First-principles data

Within PBEsol, A-type La2O3 is found to have a volume of 16.0 Å³ per atom. Measurements on La2O3 (Ia-3) find a volume of 18.62 Å³/atom (diffraction).
Zn2PN3 in Cmc21 was studied in PBE, where its volume equals 10.8 Å³ per atom.
Within revTPSS, S4Sc2Zn thiospinel is found to have a volume of 20.7 Å³ per atom.
vanadium molybdenum oxide (VMoO5) in No. 85 was studied in PBE+D3 (remark: D3 may have made this false), where its volume equals 13.6 Å³ per atom. In experiments on VMoO5 (P4/n), the volume is 13.30 Å³/atom (diffraction).
Ba2ClCsS4Sn in No. 14 was studied in PBE0, where its volume equals 31.5 Å³ per atom. In experiments on it, the volume is 30.44 Å³/atom (153 K, diffraction).
hydroxyl topaz (Al2H2O6Si) in No. 62 was studied in r2SCAN+rVV10, where its volume equals 8.1 Å³ per atom.
Within optB86b-vdW, LaOs2 in P63/mmc is found to have a volume of 19.0 Å³ per atom. As measured, LaOs2 (Fd-3m) has a volume of 19.29 Å³/atom (diffraction).
cesium mercury chloride (Cs2HgCl4) in No. 62 was studied in revPBE+D3, where its volume equals 37.5 Å³ per atom. In experiments on Cs2HgCl4 (Pnma), the volume is 35.38 Å³/atom (diffraction).
Within r2SCAN+D4, H3NaO6Se2 in No. 14 is found to have a volume of 11.6 Å³ per atom.
Within PBE0, willemite (O4SiZn2) is found to have a volume of 12.5 Å³ per atom. Experimentally, O4SiZn2 (R-3) has a volume of 12.46 Å³/atom (diffraction).
Within MS2, defect stannite HgIn2Te4 is found to have a volume of 35.0 Å³ per atom. As measured, HgIn2Te4 (I-4) has a volume of 33.81 Å³/atom (diffraction).
Within SCAN, Ba2O18Te3V4 in No. 15 is found to have a volume of 15.1 Å³ per atom. In experiments on Ba2O18Te3V4 (C2/c), the volume is 15.09 Å³/atom (293 K, diffraction).
Within r2SCAN-L, titanium chloride (TiCl4) in No. 14 is found to have a volume of 30.6 Å³ per atom. Measurements on it find a volume of 29.62 Å³/atom (150 K, diffraction).
Within HSEsol, lithium zinc nitride (LiZnN) in No. 216 is found to have a volume of 9.3 Å³ per atom. When LiZnN (F-43m) is measured, the volume is 9.67 Å³/atom (diffraction).
Sc3CrO6 in R-3 was studied in RPBE, where its volume equals 11.9 Å³ per atom.
Within revTPSS, hexagonal CuS is found to have a volume of 16.7 Å³ per atom. In experiments on CuS (P63/mmc), the volume is 16.96 Å³/atom (295 K, diffraction).